Calculated properties

TM predicts that CuHg2AlSe4 (I-42m, no. 121) has a V/N of 25 Å³/atom. GGA-PBEsol gives MnTe (Cmc21) (+1.6% uniaxial strain along [100]) a magnetic moment of 0.0 μB per atom. HISS predicts that Sr2Sb2O5 (C2/m) has a V/N of 19 Å³/atom. BEEF-vdW gives CaLaInSn (F-43m, no. 216) a B_0 of 40 GPa. r2SCAN+rVV10 gives Ba2SrMg2As4 (C2/m, no. 12) a V/N of 28 Å³/atom. HSE06 gives gallium antimonate (P2/c, no. 13) (remark: without LO-TO splitting) a highest Γ-point phonon frequency of 797 cm-1. r2SCAN-L gives CoBiS (Pmn21, no. 31) (+2.25% biaxial strain in the (010) plane) a V/N of 19 Å³/atom. HSE06 predicts that Lu2ZnIn (P4/mmm, no. 123) has a V/N of 23 Å³/atom. AM05 gives MnCo2Pd (P4mm) a magnetic moment of 1.8 μB per atom. r²SCAN predicts that HfV5 (P-3m1, no. 164) has a density of electronic states g(E) within roughly 0.2 eV on either side of the Fermi level of 1.512 states/eV per atom, a free-carrier plasma energy averaged over all directions of 4.017 eV, an in-plane Drude plasma frequency of 3.804 eV, an intraband plasma frequency ω_p (E ∥ c) of 4.413 eV, an orientation-averaged ρλ product of 8.478 10⁻¹⁶ Ω m² and an in-plane ρ_0 × λ (⊥ c) of 9.049 10⁻¹⁶ Ω m². r²SCAN gives CsNaPdH2 (I4mm, no. 107) (+1.5% biaxial strain in the (001) plane, other dimensions held) (remark: without LO-TO splitting) a highest Γ-point phonon frequency of 1752 cm-1. TASK gives fluorite-type strontium dibromide a calculated bandgap of 6.8 eV. r2SCAN+D3(BJ) gives aluminium thiophosphate (I222, no. 23) a V/N of 24 Å³/atom. In the lab, AlPS4 (P222) shows a volume of 23.99 Å³/atom (diffraction). PET-OMat-S (machine-learned potential) gives HfIn2Tl (I-4m2, no. 119) a B_0 of 69 GPa. LDA predicts that AgInTe2O8 (C2/m, no. 12) (remark: doubtful: it includes the strain energy of another functional's geometry) has a formation energy from the elements of -1.1 eV per atom. rVV10 gives TiSnPtS6 (R3, no. 146) (+2.4% biaxial strain in the (0001) plane) (remark: doubtful: the cells may differ in a second way, such as a distortion that only some of them made, so their differences needn't come from the stated change) an energy relative to the unstrained structure of 9.007 meV/atom. HSE06 predicts that Ti4V4C3N (I4mm, no. 107) has a density of electronic states g(E) within roughly 0.4 eV on either side of the Fermi level of 0.437 states/eV per atom. PET-MAD-S 1.6 (machine-learned potential) gives In4Ga2P3Bi3 (Pmm2) (remark: metallic, and in good metals electrons carry most of the heat; the lattice part leaves out scattering by electrons, so may be too high) a min. optical phonon freq. at Γ (imag. as negative) of 24.57 cm-1, an average lattice thermal conductivity at 300 K of 3.266 W/m·K and a mean phonon thermal conductivity κ_ph at 300 K, excluding phonon-isotope scattering of 3.275 W/m·K. r2SCAN+D3(BJ)-ATM predicts that MgZnBe2Se4 (I-4, no. 82) has a V/N of 20 Å³/atom. GGA-PBEsol predicts that ScAsTe (P4/nmm) has a V/N of 21 Å³/atom. r²SCAN gives ordered Rb2Se0.5Te0.5 (R-3m, no. 166) a min. optical phonon freq. at Γ (imag. as negative) of 34.69 cm-1, an average lattice thermal conductivity at 300 K of 1.203 W/m·K, a κ_ph(300 K) perpendicular to the c axis of 1.181 W/m·K, a c-axis lattice thermal conductivity at 300 K of 1.246 W/m·K and a mean phonon thermal conductivity κ_ph at 300 K, excluding phonon-isotope scattering of 1.207 W/m·K. HSE03 gives KNa2TlBr4 (P2/m, no. 10) a V/N of 32 Å³/atom. r²SCAN gives matlockite-type PbFBr a calculated bandgap of 3.0 eV. SCAN+rVV10 predicts that ordered AgGe0.5Sn0.5 (P4/mmm, no. 123) (remark: doubtful) has a mean Fermi velocity ⟨v_F⟩ of 10.71 10⁵ m/s.